First-principles data

When CaMg2Si2 in P4/mmm is calculated with GGA-PBEsol, the phonon-limited resistivity at 300 K along the best direction is 10.81 μΩ cm, the ratio of the highest to the lowest resistivity by direction is 1.08, the phonon-limited resistivity at 77 K by Ziman's formula is 1.23 μΩ cm, the rise of the phonon-limited resistivity with temperature at 300 K is 0.39 % per K, the Drude lifetime of the electrons at 300 K is 18.3 fs and the plasma energy in PBEsol is 4.91 eV.

We ran Boltzmann equation in PET-MAD, on a structure that the potential relaxed and DFT didn't, with Ca's mass set to 173 on Ca<sub>2</sub>Mg<sub>12</sub>Sn<sub>7</sub> in P-6 (temperature: 300, mass of: Ca, mass: 173.0) and found that its share of the lattice thermal conductivity that is tunnelling between modes at 300 K by the Boltzmann equation in a learned potential, with one element's mass changed is 24 %, its share of the heat-carrying phonons' scattering that is by four-phonon collisions at 300 K by the Boltzmann equation in a learned potential, with one element's mass changed is 8 %, its free path beyond which half of the heat is carried at 300 K by the Boltzmann equation in a learned potential, with one element's mass changed is 10.4 nm, its lattice thermal conductivity along a at 300 K by the Boltzmann equation in a learned potential, with one element's mass changed is 0.54 W/(m K), its lattice thermal conductivity along b at 300 K by the Boltzmann equation in a learned potential, with one element's mass changed is 0.54 W/(m K) and its lattice thermal conductivity along c at 300 K by the Boltzmann equation in a learned potential, with one element's mass changed is 1.03 W/(m K).

We ran HSE06 on MgHF in Cmmm and found that its computed band gap is 5.48 eV.

We ran r²SCAN on Rb2LiLaF6 in Fm-3m and found that its volume is 16.8 Å³ per atom.

We ran r2SCAN+rVV10 on Ag<sub>2</sub>Mo<sub>2</sub>O<sub>7</sub> in P2<sub>1</sub> and found that its density is 5.85 g/cm³ and its cohesive energy is 5.07 eV/atom.

We ran GGA-PBEsol on Pd<sub>4</sub>CuAl<sub>3</sub> in Im-3m (wavelength: 633, thickness: 10) and found that its chroma C* is 20, its share of sunlight that a flat surface absorbs is 31 %, its transmittance of daylight through a film 10 nm thick is 50 %, its width of the hyperbolic range of photon energy is 0.00 eV and its contrast of the reflectance between polarisations at 633 nm is 0 points.

When CaZnAl in Imma is calculated with r²SCAN, the width of the hyperbolic range of photon energy is 0.00 eV, the chroma C* is 7, the lightness L* is 85, the redness a* is -3, the yellowness b* is 7 and the least plasma energy over polarisations is 5.08 eV.

We ran a learned potential, Reuss's bound at 300 K, on a structure that the potential relaxed and DFT didn't on RhTeBr in Pnma and found that its Reuss bulk modulus at 300 K by a learned potential is 52.5 GPa.

We ran r²SCAN on C15 LaMg2 in Fd-3m and found that its formation energy is -0.15 eV per atom.

When Ba2N3 in P-1 is calculated with r2SCAN+rVV10, the density is 4.68 g/cm³, the cohesive energy is 4.46 eV/atom and the states at Fermi level is 0.57 per eV per atom.

We ran time-dependent LDA on Re2TcB4C in P-6m2 and found that its main peak of electron energy loss by TDDFT is 28.4 eV.

When NaAu5Ga3 in C2 is calculated with r²SCAN, the magnetic moment is 0.00 μB per atom.

We ran a calculation of effective masses (r2SCAN on HSE06's structure, without spin-orbit coupling) on LiBeAs in Pnma and found that its mean hole mass is 0.58 mₑ, its density-of-states mass of the electrons is 2.12 mₑ, its electron mass in the lightest direction is 0.35 mₑ, its electron mass in the heaviest direction is 0.72 mₑ, its electrons' distance to the next band at their edge is 0.73 eV and its density-of-states mass of the holes is 1.26 mₑ.

We ran HSE06, on the structure from r2SCAN on K<sub>2</sub>TiOF<sub>4</sub> in P4/mmm and found that its electronic permittivity in HSE06 is 2.37.

We ran PBEsol, Reuss's bound at 300 K on Zr<sub>2</sub>CS MAX phase in P6<sub>3</sub>/mmc and found that its Reuss bulk modulus at 300 K by PBEsol is 175 GPa. When it is measured, the bulk modulus is 186 GPa (powder, 295 K, synchrotron XRD in a diamond anvil cell to 46 GPa).

When MgCd<sub>2</sub>TeO<sub>6</sub> in R3 is calculated with r²SCAN, the electron effective mass is 0.28 electron masses.

When Cs<sub>2</sub>NaGaI<sub>6</sub> in I4/m is calculated with r2SCAN+rVV10, the density is 4.60 g/cm³ and the cohesive energy is 2.63 eV/atom.

When In2Te3 in R-3c is calculated with r2SCAN+rVV10, the density is 6.31 g/cm³, the cohesive energy is 2.90 eV/atom and the states at Fermi level is 0.035 per eV per atom. Measurements on In2Te3 (F-43m) find a cohesive energy of 2.72 eV per atom (heats of formation). Measurements on In2Te3 (cubic, F-43m) find a density of 5.75 g/cm³ (298 K).

We ran r²SCAN on Mg<sub>3</sub>Pt<sub>3</sub>Ge<sub>2</sub>Bi in I-4m2 and found that its formation energy is -0.59 eV per atom.

We ran r2SCAN+D4 on SbOF in Aem2 and found that its volume is 17.1 Å³ per atom. Experiment gives SbOF (Pnma) a volume of 16.62 Å³/atom (diffraction).

When La3Si3H2 in Cmcm is calculated with r2SCAN+rVV10, the formation energy is -0.83 eV per atom.

When cubic Laves phase LaAl<sub>2</sub> is calculated with GGA-PBEsol, the density is 4.89 g/cm³ and the states at Fermi level is 0.66 per eV per atom. As measured, LaAl2 (Fd-3m) has a density of 4.74 g/cm³ (X-ray density).

We ran r²SCAN on ordered Hf<sub>0.5</sub>Ti<sub>0.5</sub>O<sub>2</sub> in Pca2<sub>1</sub> and found that its formation energy is -3.55 eV per atom. When HfTiO4 (orthorhombic alpha-PbO2 type, disordered, Pbcn) is measured, the formation enthalpy is -2034 kJ/mol (powder, 298 K, oxide-melt solution calorimetry with tabulated oxide enthalpies).

We ran a learned potential, at 300 K with vibrations, on a structure that the potential relaxed and DFT didn't on La<sub>3</sub>NbSb<sub>5</sub> in P6<sub>3</sub>/mcm and found that its volume at 300 K with vibrations by a learned potential is 27.47 Å³ per atom.

We ran r²SCAN on KCu<sub>3</sub>Te<sub>3</sub> in Pm-3n and found that its volume is 27.2 Å³ per atom.

We ran r²SCAN on Tm<sub>2</sub>NiAs<sub>2</sub> in P6<sub>3</sub>/mmc and found that its mean linear thermal expansion at 300 K in the full quasi-harmonic approximation by r2SCAN is 7.9 10⁻⁶/K and its share of the positive part of the expansion at 300 K that modes with a negative Grüneisen parameter cancel, by r2SCAN is 25 %.

We ran r²SCAN on Hf<sub>3</sub>H<sub>2</sub>F<sub>10</sub> in P-1 (remark: without LO-TO splitting) and found that its highest zone-center phonon is 1548 cm⁻¹.

When Ti2AuN in P63/mmc is calculated with r²SCAN, the volume is 13.4 Å³ per atom.

When RhPd<sub>4</sub>GaPb<sub>2</sub> in I4/mcm is calculated with r²SCAN, the magnetic moment is 0.00 μB per atom.

We ran r²SCAN on BaIrB in Cmce and found that its formation energy is -0.32 eV per atom.

We ran r2SCAN+rVV10 on TiGa<sub>2</sub> in I4<sub>1</sub>/amd and found that its width of the hyperbolic range of photon energy is 0.00 eV, its chroma C* is 3, its lightness L* is 77, its redness a* is 1, its yellowness b* is 3 and its least plasma energy over polarisations is 2.96 eV.

We ran r²SCAN on Sr<sub>2</sub>YbTl<sub>2</sub>H<sub>2</sub> in I4/mmm and found that its magnetic moment is 0.00 μB per atom.